Computed values

A neutral silicon vacancy (next to 5 Si, 3 Ti and 2 V) in titanium vanadium silicide TiV<sub>2</sub>Si<sub>6</sub> in C222, no. 21 (supercell of 36 atoms) was studied in HISS, where its density of states within about 0.4 eV of the Fermi level equals 0.287 states/eV per atom.

The (110) surface plane of potassium rhenium hydride K<sub>3</sub>ReH<sub>6</sub> in Fm-3m, no. 225 (film 9.0 angstroms in thickness) was studied in LDA (remark: doubtful: it includes the strain energy of another functional's geometry), where its surface energy equals 0.34 J/m².

A slab model of the (110) surface of V<sub>5</sub>Cr<sub>3</sub> intermetallic (t ≈ 8 Å, outermost Cr atoms replaced with Fe) was studied in GGA-PBEsol, where its density of states within about 0.2 eV of the Fermi level equals 1.041 states/eV per atom.

The (100) surface plane of Nb<sub>2</sub>Co<sub>2</sub>In intermetallic in P4/mbm, no. 127 (film 14.0 angstroms in thickness) was studied in LDA, where its work function equals 4.42 eV.

Se substituting for Te (site 2 of 5) in Pt4S3Te5 in P3m1 (1 in 20) was studied in r2SCAN+D3(BJ), where its density of states within about 0.4 eV of the Fermi level equals 0.329 states/eV per atom.

the CoLaO<sub>6</sub>Po(11-20) surface in P312, no. 149 (film 5.2 angstroms in thickness) was studied in GGA-PBEsol, where its ionization potential equals 5.82 eV.

TiFe<sub>2</sub>Co<sub>5</sub> intermetallic in I4/mmm, no. 139 was studied in r2SCAN-L (remark: doubtful), where its density of states within about 0.4 eV of the Fermi level equals 0.847 states/eV per atom, its spin polarisation near the Fermi level equals -44.90 % and its largest spin moment on one atom equals 2.697 μB.

Within GGA-PBEsol, zirconium substituting for strontium (site 2 of 2) in strontium scandium titanium oxide Sr<sub>3</sub>ScTi<sub>2</sub>O<sub>9</sub> in P-3m1, no. 164 (substituted fraction x = 1/6) is found to have a density of states within about 0.4 eV of the Fermi level of 0.000 states/eV per atom.

ordered Zr<sub>1.25</sub>Ti<sub>0.75</sub>O in Cm, no. 8 was studied in r²SCAN, where its energy of formation equals -1.92 eV per atom.

Within GGA-PBEsol, bismuth substituting for indium in zincblende InP (substituted fraction x = 1/16) is found to have a substitution energy of 1.68 eV.

NbW<sub>2</sub> intermetallic in Cmmm, no. 65 was studied in r2SCAN+SOC, where its density of states within about 0.2 eV of the Fermi level equals 0.420 states/eV per atom.

Within SCAN+rVV10, a neutral Sn interstitial in Ti6GaSn2 in P31m (27-atom cell, from the pure elements) (remark: doubtful: it includes the strain energy of another functional's geometry) is found to have a defect formation energy of 3.78 eV.

Ba3SnN in P63/mmc was studied in PET-OMAD-S (machine-learned potential), where its lowest optical phonon at the zone centre (negative if imaginary) equals 28.91 cm⁻¹.

the potassium tantalum oxide KTaO<sub>3</sub> in Pm-3m, no. 221 was studied in SevenNet-l3i5+D3(BJ) (machine-learned potential), where its shear modulus (Hill average) equals 116.3 GPa, its Young's modulus (Hill average) equals 289.8 GPa, its Poisson's ratio (Hill average) equals 0.246, its longitudinal speed of sound in a polycrystal equals 7.073 km/s, its transverse speed of sound in a polycrystal equals 4.104 km/s and its elastic Debye temperature equals 578.2 K. In experiments on it, the shear modulus is 124 GPa, the Young's modulus is 316 GPa, the Poisson's ratio is 0.27 and the Debye temperature is 594 K (cubic perovskite, from elastic constants).

the C<sub>3</sub>GeSi<sub>4</sub>(010) surface in Pmc2<sub>1</sub>, no. 26 (film 11.3 angstroms in thickness) was studied in GGA-PBEsol, where its ionization potential equals 5.07 eV.

The (11-20) surface plane of TiPd<sub>4</sub>Al<sub>3</sub> intermetallic in R-3m, no. 166 (film 10.9 angstroms in thickness) was studied in GGA-PBEsol, where its density of states within about 0.2 eV of the Fermi level equals 0.607 states/eV per atom.

HfPdNiAl intermetallic in P-3m1, no. 164 was studied in MACE-MPA-0 (machine-learned potential), where its volume equals 15.8 Å³ per atom.

the lithium oxide LiO in P-6m2, no. 187 was studied in HSE06, where its theoretical band gap equals 4.10 eV. As measured, LiO (P63/mmc) has an optical gap of 3.0 eV (powder, 295 K, UV/Vis diffuse reflectance).

Chlorine substituting for sulfur in a sheet of SSeTa (substituted fraction x = 1/12) was studied in r²SCAN, where its lattice constant a equals 3.404 Å, its height between the outermost atoms equals 3.309 Å, its mean distance from the doped site to its 3 nearest neighbours equals 2.616 Å and its change in area per atom equals -0.098 %.

Within LDA, silver substituting for palladium (site 3 of 5) in Pd<sub>12</sub>Au<sub>3</sub>Bi intermetallic in P4/mmm, no. 123 (substituted fraction x = 1/24) is found to have a density of states within about 0.4 eV of the Fermi level of 1.052 states/eV per atom.

LaRh intermetallic in P2<sub>1</sub>/m, no. 11 was studied in LAK, where its theoretical band gap equals 0.00 eV.

Within r²SCAN, the (001) surface plane of Pt<sub>2</sub>NiCu<sub>3</sub> intermetallic in I4<sub>1</sub>/amd, no. 141 (film 5.5 angstroms in thickness) (remark: doubtful) is found to have a net moment of 0.22 μB per atom.

A two-dimensional structure of HfSTe in P3m1, no. 156 (1L) was studied in LDA (remark: doubtful), where its work function equals 5.10 eV.

The (110) surface plane of rubidium potassium sodium antimonide RbKNaSb in F-43m, no. 216 (film 5.8 angstroms in thickness) was studied in HSE06, where its surface energy equals 0.17 J/m².

P substituting for C (site 2 of 3) in Hf4Zr3C3N4 in Cm (1 in 9) was studied in HSE06, where its density of states within about 0.4 eV of the Fermi level equals 0.211 states/eV per atom.

Within GGA-PBEsol, the palladium arsenide Pd<sub>3</sub>As<sub>2</sub> in Ibam, no. 72 is found to have an energy of formation of -0.38 eV per atom.

The (110) surface plane of Ti<sub>3</sub>Ru intermetallic in P4/mmm, no. 123 (film 4.3 angstroms in thickness) was studied in r²SCAN, where its mean distance to the nearest neighbour equals 2.510 Å, its distance between the film's outermost nuclei equals 2.004 Å and its shortest distance between two atoms equals 2.463 Å.

Within LDA, the yttrium indium oxide Y<sub>4</sub>In<sub>2</sub>O in P2<sub>1</sub>/m, no. 11 is found to have a density of states within about 0.4 eV of the Fermi level of 0.718 states/eV per atom.

A sheet of LuInI6 in C2 (2 layers) was studied in r2SCAN+D3(BJ), where its mean electron mass equals 1.16 electron masses.

Within r2SCAN+D3(BJ)-ATM, the calcium copper germanide Ca<sub>2</sub>Cu<sub>3</sub>Ge in P6<sub>3</sub>/mmc, no. 194 is found to have a density of states within about 0.4 eV of the Fermi level of 0.391 states/eV per atom.

Ti<sub>2</sub>NbRu<sub>3</sub> intermetallic in P4/mmm, no. 123 was studied in mBEEF, where its density of states within about 0.4 eV of the Fermi level equals 0.583 states/eV per atom.

The (001) surface plane of NbGa intermetallic in I4<sub>1</sub>/amd, no. 141 (film 9.8 angstroms in thickness) was studied in LDA (remark: doubtful), where its work function equals 4.13 eV.